CaPd2As2 in I4/mmm by PBEsol -> V/N 19 Å3/atom
Mg2ZnSi3N6 in Cm, monoclinic by PBE -> V/N 11 Å3/atom
TiVP4O14 in P1, triclinic by PBE -> V/N 13 Å3/atom
Mg2SnS3 in P-3m1, trigonal by r2SCAN -> V/N 20 Å3/atom
MgCdSSe in R3m, rhombohedral by MACE-MPA-0 (machine-learned potential) -> V/N 27 Å3/atom
ScGaAl6N8 in F-43m, cubic by MACE-MPA-0 (machine-learned potential) -> V/N 11 Å3/atom
HfN in P-6m2 by PBEsol -> V/N 12 Å3/atom [lab value: HfN (Fm-3m): volume 11.53 Å³/atom (diffraction)]
Co2CrFe3O8 in R-3m by SevenNet-0 (machine-learned potential) (remark: not the ground state) -> V/N 11 Å3/atom
HfNbCN in P3m1, trigonal by PBEsol -> V/N 11 Å3/atom
Ga3PAs2 in Imm2, orthorhombic by PET-OMat-S (machine-learned potential) -> V/N 23 Å3/atom
Ni3Ru5Ge2Si2 in Pm, monoclinic by MACE-MPA-0 (machine-learned potential) -> V/N 13 Å3/atom
AlN in F-43m, cubic by PBEsol -> V/N 11 Å3/atom [lab value: AlN (P63mc): volume 10.43 Å³/atom (diffraction)]
Ta3Nb4VN8 in Cm by MACE-MPA-0 (machine-learned potential) -> V/N 11 Å3/atom
fluorite-type Al2Cu in Fm-3m by PBEsol -> V/N 16 Å3/atom [lab value: Al2Cu (I4/mcm): volume 14.96 Å³/atom (diffraction)]
Ba4Zr2HfTiO12 in I4mm, tetragonal by rSCAN -> V/N 14 Å3/atom
Al5P2As3 in I-4m2 by PBEsol -> V/N 22 Å3/atom
SiS2-type BeBr2 by r2SCAN+D3(BJ) -> V/N 26 Å3/atom [lab value: volume 26.77 Å³/atom (diffraction)]
Cu2ZnSnSTe3 in P1, triclinic by PET-OMat-S (machine-learned potential) -> V/N 27 Å3/atom
Cs2SnI4Cl2 in I4/mmm, tetragonal by PBE -> V/N 45 Å3/atom
γ′-Cu3Al by r2SCAN -> V/N 12 Å3/atom
LuGe2NbO8 in I-4m2, tetragonal by SevenNet-l3i5 (machine-learned potential) -> V/N 12 Å3/atom
In2Ga2PAs2Sb in Pm, monoclinic by MACE-MPA-0 (machine-learned potential) -> V/N 27 Å3/atom
Au4NI in I-4m2, tetragonal by PBEsol -> V/N 19 Å3/atom
HfTiNb2O8 in Cm, monoclinic by r2SCAN -> V/N 13 Å3/atom
ScGaAlN3 in I4mm, tetragonal by PBEsol -> V/N 10 Å3/atom
In2Ga4P2Sb3As in P1 by PET-OMAD-S (machine-learned potential) -> V/N 26 Å3/atom
PtNiGe2 in Pmc21, orthorhombic by PBE -> V/N 15 Å3/atom
MgSnPbBr6 in P312 by r2SCAN -> V/N 32 Å3/atom
Co2Cu in P2/m, monoclinic by PET-OMat-S (machine-learned potential) -> V/N 11 Å3/atom
Pb3Sn2Se3S2 in Cm by PBEsol -> V/N 27 Å3/atom
HfTiO4 in I41/amd, tetragonal by MACE-MPA-0+D3(BJ) (machine-learned potential) -> V/N 12 Å3/atom
CoAgCu3 in Imm2, orthorhombic by EAM (force field) (remark: doubtful: it relaxed to a cell whose proportions differ from the given one's by over 8%) -> V/N 13 Å3/atom